Formula, Space group, System, Method, Volume per atom [Å³/atom], observed
Al1 In1 N1 Sb1, Cm, +2% equibiaxial strain in (010), PET-MAD-S 1.6 (machine-learned potential), 20.7, -
cobalt nickel silicide (Co3NiSi4), R3, -, r²SCAN+rVV10, 10.6, -
ordered In0.5Ga1.5O3, R3, -1.2% equibiaxial strain in (0001), PBEsol, 10.3, -
sodium thioarsenite, R3c, -, PBEsol, 21.7, Na3AsS3 (P213): volume = 22.45 Å³/atom (diffraction)
alpha-lanthanum metaborate, -, -1.2% equibiaxial strain in (001), PET-OMAD-S (machine-learned potential), 10.7, unstrained LaB3O6 (C2/c): volume = 10.60 Å³/atom (diffraction)
Hf1 O8 Si2 W1, Imm2, -, PET-OMat-S (machine-learned potential), 10.3, -
ordered Hf0.5Zr0.5O2, Pc, +1% equibiaxial strain in (010), SevenNet-l3i5 (machine-learned potential), 12.1, -
Ge1 Pd1 Pt3 Si3, Pm, -, PBEsol, 15.1, -
indium carbide (InC), Fm-3m, -, optB88-vdW, 14.1, -
MgAlCH, P4/mmm, -, RPBE, 10.3, -
cubic gallium phosphide, -, -, GFN1-xTB (tight binding), 22.5, volume = 20.24 Å³/atom (diffraction)
strontium lanthanum copper oxide (SrLaCuO4), I4mm, +3% equibiaxial strain in (001), PBEsol, 13.3, -
21R-silicon carbide, -, +2% equibiaxial strain in (0001), PBEsol, 10.7, unstrained SiC (P3m1): volume = 10.34 Å³/atom (diffraction)
delta′-dititanium nitride, -, +1.5% equibiaxial strain in (001), GFN1-xTB (tight binding), 12.3, unstrained Ti2N (I41/amd): volume = 12.58 Å³/atom (diffraction)
AgO, P42/mmc, -, RPBE, 15.8, AgO (C2/c): volume = 13.33 Å³/atom (diffraction)
C1 N4 Si2, Aea2, +2.4% equibiaxial strain in (001), PBE, 14.0, -
ordered W0.75Mo0.25S2, P-6m2, -1.5% equibiaxial strain in (0001), GFN1-xTB (tight binding), 16.7, -
Co-Ni-Al compound CoNiAl2, P4/mmm, under 6 GPa pressure, PET-OMat-S (machine-learned potential), 11.4, -
Al1 B1 N2, Pmm2, -, rev-vdW-DF2, 9.9, -
yttrium bismuth oxide (Y2BiO2), I4/mmm, +0.75% equibiaxial strain in (001), PBEsol, 19.9, -
α-sodium iridate, -, -, PBEsol, 11.3, -
Ni2In3, P-3m1, -, PBE, 18.3, volume = 17.65 Å³/atom (diffraction)
titanium molybdenum carbide (TiMoC), R3m, -, MACE-MPA-0 (machine-learned potential), 12.5, -
gold cobalt bismuth oxide (AuCo2BiO4), C2/m, -3% equibiaxial strain in (001), PBEsol, 11.5, -